DFT results

crystal & space group & system & functional & remark & result & measured \\
\hline
GeBi$_3$SbTe$_7$ & P3m1 & $\mathrm{As_{Te}}$ (site 7 of 7), with 14.3% arsenic & r²SCAN+rVV10 & - & lattice constant a 4.271 Å; lattice constant c 23.62 Å; mean distance from the doped site to its 3 nearest neighbours 2.850 Å; change in volume per atom -6.146 % & - \\
zircon-type hafnium(IV) silicate & - & - & DFT-PBE & - & lattice constant a 6.646 Å; lattice constant c 6.014 Å & a = 6.572, c = 5.963 Å (zircon) \\
iron monoselenide & P6$_3$/mmc & $\mathrm{As_{Se}}$, with 25% arsenic & DFT-PBEsol & doubtful & lattice constant a 3.666 Å; mean distance from the doped site to its 6 nearest neighbours 2.427 Å; change in volume per atom -3.120 % & - \\
Ga2TeSe & P-6m2 & Bi substituting for Te, 1 in 8 & PBE+D3(BJ) & - & lattice constant a 3.920 Å; mean distance from the doped site to its 3 nearest neighbours 2.737 Å; change in volume per atom -0.336 % & - \\
TiHfSr$_2$O$_6$ & I4/m & - & DFT-PBEsol & - & lattice constant a 5.600 Å; lattice constant c 8.042 Å; density 6.552 g/cm³; mean distance to the nearest neighbour 2.098 Å; shortest distance between two atoms 1.959 Å & - \\
ordered In$_{0.25}$Ga$_{0.75}$As & P-43m & $\mathrm{Cd_{Ga}}$, 1 in every 12 substituted & DFT-r2SCAN & - & lattice constant a 5.801 Å; mean distance from the doped site to its 4 nearest neighbours 2.610 Å; change in volume per atom 1.170 % & - \\
Sc$_3$Y$_2$N$_5$ & Immm & $\mathrm{Si_{N}}$ (next to 4 Sc and 2 Y), 1 in every 15 substituted & DFT-r2SCAN & - & lattice constant a 3.356 Å; lattice constant b 4.760 Å; lattice constant c 16.68 Å; mean distance from the doped site to its 6 nearest neighbours 2.551 Å; change in volume per atom 4.396 % & - \\
ordered Hf$_{0.75}$Zr$_{0.25}$O$_2$ & I-42m & - & DFT-r2SCAN & - & lattice constant a 5.067 Å; lattice constant c 10.42 Å & - \\
4H-zinc monosulfide & P6$_3$mc & $\mathrm{Al_{Zn}}$ (site 2 of 2), +0.5% equibiaxial strain parallel to (0001), Al doping level 6.25% & DFT (LDA) & - & lattice constant a 3.766 Å; lattice constant c 12.18 Å; mean distance from the doped site to its 4 nearest neighbours 2.282 Å; change in volume per atom 0.124 % & - \\
ordered GaAs$_{0.75}$P$_{0.25}$ & P-43m & - & DFT-PBEsol & - & lattice constant a 5.605 Å & - \\
ordered Ga$_{0.5}$Al$_{0.5}$P & P3m1 & $\mathrm{C_{P}}$ (site 4 of 6), 1 in every 18 substituted & DFT (LDA) & - & lattice constant a 3.781 Å; lattice constant c 18.79 Å; mean distance from the doped site to its 4 nearest neighbours 2.007 Å; change in volume per atom -2.613 % & - \\
zinc chromite & I4$_1$/amd & - & DFT-PBE & - & lattice constant a 5.967 Å; lattice constant c 8.303 Å & a = 5.888, c = 8.309 Å (5.4 K, synchrotron X-ray powder diffraction) \\
WMoO4 & P-6m2 & Bi substituting for W, 1 in 4 & PBE+D3(BJ) & - & lattice constant a 2.909 Å; lattice constant c 9.889 Å; mean distance from the doped site to its 6 nearest neighbours 2.291 Å; change in volume per atom 4.974 % & - \\
CdI2-type magnesium diiodide & - & - & PBE+D3(BJ) & - & lattice constant a 4.121 Å; lattice constant c 6.826 Å & a = 4.15 Å (CdI2 type) \\
Zn5S3Se2 & R3m & - & DFT-PBEsol & - & lattice constant a 3.860 Å; lattice constant c 47.43 Å; density 4.729 g/cm³; mean distance to the nearest neighbour 2.347 Å; shortest distance between two atoms 2.317 Å & - \\
delafossite RhCuO$_2$ & - & ε$_{biaxial}$ = +3%, strain plane (0001) & DFT-PBEsol & - & lattice constant a 3.163 Å; lattice constant c 16.55 Å & unstrained RhCuO2 (R-3m): a = 3.082, c = 17.094 Å (powder X-ray diffraction at room temperature) \\
MgSb2O6 & P42/mnm & F substituting for O (site 1 of 2), 1 in 24 & DFT-r2SCAN & - & lattice constant a 4.697 Å; lattice constant c 9.352 Å; mean distance from the doped site to its 3 nearest neighbours 2.156 Å; change in volume per atom 2.212 % & - \\
Ge$_2$SiN$_4$ & Imma & $\mathrm{Sb_{Ge}}$ (6-fold site), 1 in every 8 substituted & DFT-PBEsol & - & lattice constant a 5.733 Å; lattice constant b 5.819 Å; lattice constant c 8.158 Å; mean distance from the doped site to its 6 nearest neighbours 2.077 Å & - \\
Ge2CO2 & I-4m2 & F substituting for O, under -0.5% of biaxial strain in the (001) plane (on the ordered crystal's own axes), 1 in 10 & PBE+D3(BJ) & - & lattice constant a 3.115 Å; lattice constant c 12.89 Å; mean distance from the doped site to its 2 nearest neighbours 1.976 Å; change in volume per atom 2.166 % & - \\
Hf$_5$Si$_3$N & P6$_3$/mcm & - & DFT-PBE & - & lattice constant a 7.823 Å; lattice constant c 5.549 Å & - \\
Pb2ZrTiO6 & P4mm & - & DFT-r2SCAN & - & lattice constant a 5.646 Å; lattice constant c 4.326 Å; density 7.821 g/cm³; mean distance to the nearest neighbour 2.035 Å; mean distance from Pb to its 4 nearest neighbours 2.515 Å & - \\
MgI$_2$O$_6$ & P2$_1$ & - & DFT-PBE & - & lattice constant a 5.545 Å; lattice constant b 5.423 Å; lattice constant c 9.427 Å; β of the conventional cell 90.34 ° & a = 10.947, b = 5.135, c = 10.967 Å (powder X-ray diffraction, on the paper's own axes) \\
AlVLi$_2$O$_4$ & Pmmn & - & DFT-PBEsol & - & lattice constant a 4.033 Å; lattice constant b 6.511 Å; lattice constant c 5.898 Å & - \\
Bi$_2$Pt$_2$ScLu & R3m & $\mathrm{Ag_{Pt}}$ (next to 4 Bi, 3 Lu and 1 Sc), 1 in every 8 substituted & DFT-r2SCAN & - & lattice constant a 4.654 Å; lattice constant c 22.83 Å; mean distance from the doped site to its 8 nearest neighbours 2.907 Å; change in volume per atom 1.324 % & - \\